Simulation summary

Formula, Symmetry, Method, Remark, Result, lab value
YTaO4, P-4m2, r2SCAN meta-GGA, -, calculated smallest direct gap 3.312 eV, YTaO4 (C2/c): band gap 5.0 eV (transmittance)
AlCo2Ni, "Pmmm, No. 47", EAM (force field), doubtful: it relaxed to a cell whose proportions differ from the given one's by over 8%, shear modulus (Hill average) 39.78 GPa; Young's modulus (Hill average) 106.3 GPa; Poisson's ratio (Hill average) 0.336; longitudinal speed of sound in a polycrystal 4.835 km/s; transverse speed of sound in a polycrystal 2.404 km/s; elastic Debye temperature 348.2 K, -